Computed values

Calculations on ZnTiMoO₆ (P2₁2₁2, no. 18) with r2SCANh yield a calculated direct gap E_g^dir of 3.51 eV, a calculated E_g^SOC of 3.45 eV, a density of 5.23 g cm⁻³ and a formation energy with respect to competing phases of 36 meV/atom.

With DFT-HSE06, we obtain for Ca₁₀Se₃F₁₆ (Pmm2, no. 25) a calculated direct gap E_g^dir of 2.37 eV.

With DFT-HSE06, we obtain for Mn₂AlHf₂N₅ (R3m, no. 160) a calculated direct gap E_g^dir of 2.60 eV and a calculated E_g^SOC of 2.36 eV.

Calculations on Al₅C₃N (P6₃/mmc, no. 194) with r2SCAN+rVV10 yield a calculated direct gap E_g^dir of 2.54 eV.

With r2SCANh, we obtain for Ga2SeS2 (Imm2) a calculated direct gap E_g^dir of 1.90 eV, a density of 4.10 g cm⁻³ and a formation energy with respect to competing phases of 15 meV/atom.

Experimentally, AgGaO2 (Pna21) has a band gap of 2.18 eV (β, cristobalite structure). With DFT-HSE06, we obtain for AgGaO2 (Pna21) a calculated direct gap E_g^dir of 1.90 eV, a density of 6.30 g cm⁻³ and a formation energy with respect to competing phases of 43 meV/atom.

Experiment gives In2Se3 (P61) a band gap of 1.81 eV (γ). With DFT-HSE06, we obtain for γ-In2Se3 (P61) a calculated direct gap E_g^dir of 1.95 eV.

Calculations on BaLaCuTe₃ (Pnma, no. 62) with DFT-HSE06 yield a calculated direct gap E_g^dir of 1.21 eV, a calculated E_g^SOC of 1.03 eV, a density of 6.22 g cm⁻³ and a formation energy with respect to competing phases of 9 meV/atom.

With DFT-HSE06, we obtain for Ag₂MgSnTe₄ (I-4, no. 82) a calculated direct gap E_g^dir of 1.09 eV.

With DFT-HSE06, we obtain for CrVO4-type VPO4 (Cmcm) a calculated direct gap E_g^dir of 3.20 eV.

Calculations on ZnGa4Se5 (P3m1) with HSE06+D3 yield a calculated direct gap E_g^dir of 1.46 eV, a calculated E_g^SOC of 1.44 eV, a density of 5.26 g cm⁻³ and a formation energy with respect to competing phases of 45 meV/atom.

Calculations on Sr3Hf2O7 (Cmc21) with DFT-HSE06 yield a calculated direct gap E_g^dir of 5.86 eV, a density of 6.95 g cm⁻³ and a formation energy with respect to competing phases of 4 meV/atom.

With DFT-HSE06, we obtain for PbLa₃TbSi₃O₁₃ (P6₃, no. 173) (remark: 4f levels left out) a calculated direct gap E_g^dir of 6.07 eV.

Calculations on Ga₄Si₂As₂TeSe₃ (P3m1, no. 156) with DFT-HSE06 yield a calculated direct gap E_g^dir of 1.38 eV.

Calculations on B₂₂P₃S₄ (P-3m1, no. 164) with DFT-HSE06 yield a calculated direct gap E_g^dir of 4.01 eV.

With r2SCANh, we obtain for Sc₂WO₆ (P2/c, no. 13) a calculated direct gap E_g^dir of 4.51 eV, a calculated E_g^SOC of 4.44 eV, a density of 6.31 g cm⁻³ and a formation energy with respect to competing phases of 6 meV/atom.

With DFT-HSE06, we obtain for SiPN₃ (Cc, no. 9) a calculated direct gap E_g^dir of 5.85 eV.

Calculations on zircon-type hafnium silicate with DFT-HSE06 yield a calculated direct gap E_g^dir of 7.66 eV.

With DFT-r2SCAN, we obtain for ZnSnF₄ (Pnna, no. 52) a calculated direct gap E_g^dir of 3.41 eV.

With DFT-HSE06, we obtain for rhombohedral neodymium aluminate (remark: 4f levels left out) a calculated direct gap E_g^dir of 5.80 eV.

With DFT-HSE06, we obtain for Ag₂BeSiS₄ (I-42m, no. 121) a calculated direct gap E_g^dir of 2.75 eV, a density of 4.11 g cm⁻³ and a formation energy with respect to competing phases of 60 meV/atom.

Calculations on Cu₂CdTiSe₄ (I-42m, no. 121) with DFT-HSE06 yield a calculated direct gap E_g^dir of 1.67 eV, a density of 5.30 g cm⁻³ and a formation energy with respect to competing phases of 78 meV/atom.

In the lab, In0.2Al0.8N (alloy, P63mc) shows a band gap of 4.24 eV (film, along c, 300 K, spectroscopic ellipsometry). With DFT-HSE06, we obtain for ordered In₀.₂Al₀.₈N (Cmc2₁, no. 36) a calculated direct gap E_g^dir of 4.16 eV.

Calculations on La₂ZrTiO₄N₂ (Pc, no. 7) with DFT-r2SCAN yield a calculated direct gap E_g^dir of 2.56 eV.